First-principles data

C56H62Si2 (#2)
functional: rVV10
lattice constant a: 8.095 Å
b lattice parameter: 11.37 Å
c-axis lattice parameter: 11.97 Å
density: 1.224 g/cm3
mean NN distance: 1.150 Å
experiment: a = 8.19, b = 11.438, c = 12.144 Å (single crystal, 100 K, single-crystal X-ray diffraction, on the paper's own axes)

TiNi3Ge2 (P63/mmc), -1.6% uniaxial strain along [0001]
functional: r²SCAN
lattice constant a: 4.020 Å
c-axis lattice parameter: 10.69 Å
density: 8.197 g/cm3
mean NN distance: 2.430 Å
min. Ti–1NN distance: 2.657 Å
longest Ti–neighbour distance in the first coordination sphere: 2.807 Å

CrMoN2 (#123), at p = 6 GPa
functional: GGA-PBEsol
lattice constant a: 2.962 Å
c-axis lattice parameter: 4.153 Å
density: 8.017 g/cm3
mean NN distance: 2.076 Å
min. Mo–1NN distance: 2.076 Å
longest Mo–neighbour distance in the first coordination sphere: 2.095 Å

YMnCoGe2 (#119)
functional: GGA-PBEsol
lattice constant a: 3.912 Å
c-axis lattice parameter: 10.32 Å
density: 7.319 g/cm3
mean NN distance: 2.493 Å

Co2GaGe (Fm-3m)
functional: GGA-PBEsol
lattice constant a: 5.716 Å
density: 9.254 g/cm3
mean NN distance: 2.475 Å
min. Co–1NN distance: 2.475 Å
longest Co–neighbour distance in the first coordination sphere: 2.475 Å

Ca2TaO4 (#139)
functional: r²SCAN
lattice constant a: 3.974 Å
c-axis lattice parameter: 11.93 Å
density: 5.731 g/cm3
mean NN distance: 2.058 Å

InGa4N2As3 (#160), uniaxially strained by -2.4% along [11-20]
functional: GGA-PBEsol
lattice constant a: 3.739 Å
c-axis lattice parameter: 47.16 Å
density: 5.748 g/cm3
mean NN distance: 2.209 Å
min. Ga–1NN distance: 1.934 Å
longest Ga–neighbour distance in the first coordination sphere: 2.470 Å

ordered Mg0.5Zn0.5Se (#187)
functional: GGA-PBEsol
lattice constant a: 4.354 Å
c-axis lattice parameter: 5.650 Å
density: 4.433 g/cm3
mean NN distance: 2.514 Å

YMnSb2 (P4/nmm)
functional: GGA-PBEsol
lattice constant a: 4.234 Å
c-axis lattice parameter: 9.995 Å
density: 7.180 g/cm3
mean NN distance: 2.869 Å

Sn5Te6 (#166)
functional: r2SCAN+rVV10
lattice constant a: 4.358 Å
c-axis lattice parameter: 63.91 Å
density: 6.442 g/cm3
mean NN distance: 3.034 Å

AgCNSe (#58)
functional: r²SCAN
lattice constant a: 7.268 Å
b lattice parameter: 11.33 Å
c-axis lattice parameter: 4.335 Å
density: 3.960 g/cm3
mean NN distance: 1.584 Å
min. N–1NN distance: 1.169 Å

In6P4SbAs (#21)
functional: r²SCAN
lattice constant a: 6.048 Å
b lattice parameter: 18.13 Å
c-axis lattice parameter: 6.048 Å
density: 5.055 g/cm3
mean NN distance: 2.597 Å

C15 TiCr2, uniaxially strained by -2.4% along [111]
functional: r²SCAN
lattice constant a: 6.792 Å
density: 6.444 g/cm3
mean NN distance: 2.509 Å
min. Cr–1NN distance: 2.375 Å
longest Cr–neighbour distance in the first coordination sphere: 2.427 Å
average lateral strain: 0.830 %
experiment: unstrained TiCr2 (Fd-3m): a = 6.943 Å

CoNi3Si4 (#26)
functional: r²SCAN
remark: doubtful: two programs disagree under PBEsol
lattice constant a: 6.492 Å
c-axis lattice parameter: 5.136 Å

ordered Ta0.625Nb0.375 (#123)
functional: r²SCAN
lattice constant a: 3.305 Å
c-axis lattice parameter: 13.23 Å
density: 13.60 g/cm3
mean NN distance: 2.858 Å
min. Nb–1NN distance: 2.856 Å
longest Nb–neighbour distance in the first coordination sphere: 2.864 Å

TiSn3S6Se2 (#5)
functional: r²SCAN
lattice constant a: 12.62 Å
b lattice parameter: 7.394 Å
c-axis lattice parameter: 7.391 Å
density: 4.392 g/cm3
mean NN distance: 2.519 Å
lattice angle β of the conventional cell: 124.2 °

W3MoO12 (Pmm2), at 12 GPa
functional: r²SCAN
lattice constant a: 5.235 Å
b lattice parameter: 10.47 Å
c-axis lattice parameter: 3.850 Å
density: 6.602 g/cm3
mean NN distance: 1.806 Å
min. W–1NN distance: 1.755 Å

UFeGa5 (P4/mmm), +1% uniaxial strain along [110]
functional: GGA-PBEsol
lattice constant a: 4.217 Å
c-axis lattice parameter: 6.573 Å
density: 9.129 g/cm3
mean NN distance: 2.590 Å
min. Fe–1NN distance: 2.457 Å
longest Fe–neighbour distance in the first coordination sphere: 2.457 Å
experiment: unstrained UFeGa5 (HoGa5Co type, P4/mmm): a = 4.261, c = 6.734 Å

Ga5Al2Sb7 (I-4m2)
functional: HSE
lattice constant a: 4.349 Å
c-axis lattice parameter: 42.95 Å
density: 5.130 g/cm3
mean NN distance: 2.660 Å
min. Sb–1NN distance: 2.658 Å
longest Sb–neighbour distance in the first coordination sphere: 2.668 Å

beta-O (#166), at p = 1.5 GPa
functional: HSE06+D3
remark: doubtful: the pseudopotential, basis or grid may have caused an error
lattice constant a: 3.201 Å
c-axis lattice parameter: 10.65 Å
density: 1.687 g/cm3
ΔV/V0: -17.62 %
experiment: O2 (β, R-3m) at ambient pressure: a = 3.307, c = 11.256 Å, density 1.495 g/cm³ (crystallographic)

Ca2RuCoSn4 (#38)
functional: r²SCAN
lattice constant a: 7.424 Å
b lattice parameter: 4.270 Å
c-axis lattice parameter: 10.95 Å
density: 6.839 g/cm3
mean NN distance: 2.755 Å
min. Ru–1NN distance: 2.723 Å

Ga6AsSb5 (#146)
functional: r²SCAN
lattice constant a: 7.390 Å
c-axis lattice parameter: 21.12 Å
density: 5.495 g/cm3
mean NN distance: 2.573 Å

Ba2ZnO3 (#71), uniaxially strained by +1% along [100]
functional: HSE
lattice constant a: 3.761 Å
b lattice parameter: 4.256 Å
c-axis lattice parameter: 13.22 Å
density: 6.089 g/cm3
mean NN distance: 2.239 Å
min. Ba–1NN distance: 2.685 Å

PbSnO2Br2 (#99)
functional: r2SCAN+rVV10
lattice constant a: 3.786 Å
c-axis lattice parameter: 8.536 Å
density: 7.027 g/cm3
mean NN distance: 2.513 Å

HoPo (#139)
functional: GGA-PBEsol
remark: doubtful
lattice constant a: 4.500 Å
longest Ho–neighbour distance in the first coordination sphere: 3.182 Å

Sr2CoGe (#160), uniaxially strained by +1% along [0001]
functional: r²SCAN
lattice constant a: 4.146 Å
c-axis lattice parameter: 25.07 Å
density: 4.096 g/cm3
mean NN distance: 2.790 Å
min. Sr–1NN distance: 3.185 Å
longest Sr–neighbour distance in the first coordination sphere: 3.187 Å

B2 VRu, at p = 4 GPa
functional: r²SCAN
lattice constant a: 2.972 Å
density: 9.615 g/cm3
mean NN distance: 2.574 Å
min. V–1NN distance: 2.574 Å
longest V–neighbour distance in the first coordination sphere: 2.574 Å
ΔV/V0: -1.422 %
experiment: VRu (Pm-3m) at ambient pressure: a = 3.003 Å (polycrystal, X-ray diffraction)

NbMoN2 (#166), at p = 6 GPa
functional: r²SCAN
lattice constant a: 3.120 Å
c-axis lattice parameter: 14.61 Å
density: 8.776 g/cm3
mean NN distance: 2.172 Å
min. Mo–1NN distance: 2.177 Å
longest Mo–neighbour distance in the first coordination sphere: 2.177 Å

ordered Al0.5Ga0.5N (#156), uniaxially strained by +2.4% along [0001]
functional: GGA-PBEsol
lattice constant a: 3.133 Å
c-axis lattice parameter: 5.218 Å
density: 4.670 g/cm3
mean NN distance: 1.920 Å
min. N–1NN distance: 1.909 Å
longest N–neighbour distance in the first coordination sphere: 1.985 Å

Mo3VSe4Te4 (Pm), -1.5% uniaxial strain along [010]
functional: r2SCAN+rVV10
lattice constant a: 5.960 Å
b lattice parameter: 3.381 Å
c-axis lattice parameter: 13.78 Å
density: 6.976 g/cm3
mean NN distance: 2.572 Å
min. Te–1NN distance: 2.686 Å

Bi2OS2 (#129), under biaxial strain of -0.75% in the (001) plane
functional: HSE06+D3
lattice constant a: 3.900 Å
c-axis lattice parameter: 14.05 Å
density: 7.739 g/cm3
mean NN distance: 2.482 Å
min. O–1NN distance: 2.320 Å
longest O–neighbour distance in the first coordination sphere: 2.320 Å
experiment: unstrained Bi2OS2 (P4/nmm): a = 3.961, c = 13.808 Å (powder XRD)

SrCd5Bi4 (P-3m1), +0.5% uniaxial strain along [11-20]
functional: r²SCAN
lattice constant a: 4.754 Å
c-axis lattice parameter: 15.83 Å
density: 7.934 g/cm3
mean NN distance: 3.054 Å
min. Cd–1NN distance: 2.978 Å
longest Cd–neighbour distance in the first coordination sphere: 3.338 Å